alpha-PbO2-type GeO2 [Pbcn] / PBEsol / atomic volume: 9 A^3/atom [measured: GeO2 (P42/mnm): volume = 9.20 Å³/atom (diffraction)]
monoclinic Cd1 Mn1 Se2 [Cm] / MACE-MPA-0 (machine-learned potential) / atomic volume: 28 A^3/atom
CaCu5-type lanthanum pentanickel, -0.5% (0001) biaxial strain / PBEsol / atomic volume: 14 A^3/atom [measured: unstrained LaNi5 (P6/mmm): volume = 14.42 Å³/atom (diffraction)]
GeSi2O6 [C2], +1.2% uniaxial strain along [001] / PET-OMAD-S (machine-learned potential) / atomic volume: 13 A^3/atom
hexagonal Al1 Lu1 O6 Sc2 [P-6m2] / PBEsol / atomic volume: 12 A^3/atom
tetragonal O6 Ru1 Sn1 Sr2 [I4/m], +0.8% strain applied along the [001] axis / SevenNet-0 (machine-learned potential) / atomic volume: 13 A^3/atom
tetragonal Ca1 O6 Sr1 Ti2 [P4/mmm] / PBEsol / atomic volume: 12 A^3/atom
monoclinic GST [Cm], +2% strain applied along the [001] axis / PBE / atomic volume: 33 A^3/atom